Simulation summary

LDA run on Al2PAs [#115], biaxial ε∥ = +4.5%, (001) plane finished: volume = 22 Å³/atom
LDA run on InScN2 [#129], (2,2) superlattice finished: volume = 12 Å³/atom
LDA run on Ag3Mg2Li [#164] finished: volume = 16 Å³/atom
PBEsol run on beta-Cu2BaS2 finished: volume = 18 Å³/atom; vs experiment: Cu2BaS2 (Pnma): volume 19.67 Å³/atom (diffraction)
r2SCAN run on zinc-blende ZnSe [F-43m] finished: volume = 23 Å³/atom; vs experiment: volume 22.76 Å³/atom (diffraction)
PBEsol run on HAlO2 [Pmn21], -1.5% biaxial strain in the (001) plane finished: volume = 7 Å³/atom; vs experiment: unstrained HAlO2 (Pmn21): volume 7.05 Å³/atom (diffraction)
PET-OMAD-S (machine-learned potential) run on Al3Cu [#123] finished: volume = 15 Å³/atom
PBEsol run on YKS2 [#166], biaxial ε∥ = +0.75%, (0001) plane finished: volume = 25 Å³/atom; vs experiment: unstrained YKS2 (R-3m): volume 25.54 Å³/atom (293 K, diffraction)